First-principles data

Task: estimate the r²SCAN+SOC result for trigonal MgBe5S2Te4 (space group No. 156) (+1.5% [0001] uniaxial strain).
Answer: energy difference ΔE with respect to the unstrained lattice 1.948 meV per atom and applied uniaxial stress (σ > 0 for tension) 1.935 GPa

Task: estimate the MACE-MPA-0 (machine-learned potential) result for cubic RhAg (space group No. 221) (remark: without LO-TO splitting).
Answer: highest-frequency Γ mode without LO–TO splitting 176 1/cm

Task: estimate the DFT (r2SCAN) result for tetragonal CuPN2 (space group No. 122) (-3.6% axial strain along [001] at fixed cross-section).
Answer: calculated Eg (direct) 2.332 eV

Task: estimate the mBEEF result for Mo2SnC (space group P-6m2) (on the lattice of Mo2GaC).
Answer: density of states within about 0.2 eV of the Fermi energy 0.705 states/eV per atom and average band velocity magnitude at EF 4.584 10⁵ m/s

Q: What does SCAN give for tetragonal Zr2PdSb3 (space group No. 115) (ε_biax = +3% in the (001) plane, all other strains zero)?
A: The calculated VBM–CBM gap is 0.00 eV.

Q: What does TPSS give for B2 FeSi (-2% equibiaxial strain in (110))?
A: The average band velocity magnitude at EF is 1.613 10⁵ m/s, the energy difference ΔE with respect to the unstrained lattice is 12.81 meV per atom and the average in-plane normal stress (+ tensile, − compressive) is -10.54 GPa.

Task: estimate the DFT (r2SCAN) result for Y2InCu3 (space group P4mm).
Answer: ρ_calc 6.942 g/cm^3, mean distance to the closest neighbouring atom 2.746 Å, unit cell dimension a 3.337 Å, c-axis length 10.38 Å and avg. NN distance at the In site (14 neighbors) 3.250 Å

Task: estimate the DFT (r2SCAN) result for monoclinic Sc4SbTe4 (space group No. 12) (-2% [001] uniaxial strain).
Answer: unit cell dimension a 13.80 Å, b-axis lattice constant 4.159 Å, c-axis length 9.985 Å, ρ_calc 5.400 g/cm^3, mean distance to the closest neighbouring atom 2.907 Å and shortest Te nearest-neighbour distance 2.892 Å

Q: What does DFT (PBEsol) give for trigonal CsRbLiGaH6 (space group No. 156)?
A: The hole effective mass mh* harmonically averaged over directions is 0.756 m₀, the Voigt–Reuss–Hill shear modulus is 14.38 GPa, the E_Hill is 34.93 GPa, the elastic stiffness coefficient c11 is 41.60 GPa and the elastic stiffness coefficient c12 is 14.09 GPa.

Task: estimate the DFT (PBEsol) result for orthorhombic GaO (space group No. 44) (remark: without LO-TO splitting).
Answer: highest-frequency Γ mode without LO–TO splitting 620 1/cm

Task: estimate the MACE-MPA-0 (machine-learned potential) result for rhombohedral Ba3Lu4O9 (space group No. 146) (-2.4% equibiaxial strain in (10-10)).
Answer: energy difference ΔE with respect to the unstrained lattice 12.80 meV per atom and average in-plane normal stress (+ tensile, − compressive) -5.340 GPa

Q: What does DFT (PBEsol) give for monoclinic TaNbVN3 (space group No. 8) (remark: without LO-TO splitting)?
A: The highest-frequency Γ mode without LO–TO splitting is 677 1/cm.

Q: What does r²SCAN+D3(BJ)-ATM give for SiO2 (space group Ibam)?
A: The V/N is 12.7 Å³ per atom.
Experiment gives SiO2 (P3221) a volume of 12.56 Å³/atom (298 K, diffraction).

Q: What does r²SCAN+rVV10 give for trigonal SnBi4Se7 (space group No. 164)?
A: The electron effective mass m* is 0.17 m₀.

Task: estimate the hybrid DFT (HSE06) result for cubic IrRhCdPb (space group No. 216).
Answer: density of states within about 0.2 eV of the Fermi energy 0.491 states/eV per atom, average band velocity magnitude at EF 4.411 10⁵ m/s, elastic stiffness coefficient c11 144.3 GPa, elastic stiffness coefficient c12 173.5 GPa and elastic stiffness coefficient c44 62.86 GPa

Q: What does DFT (r2SCAN) give for rhombohedral Al5N2As2Sb (space group No. 160)?
A: The ρ_calc is 3.930 g/cm^3, the mean distance to the closest neighbouring atom is 2.145 Å, the unit cell dimension a is 3.680 Å, the c-axis length is 46.98 Å and the d_avg (Al site to first-shell neighbours) is 2.240 Å.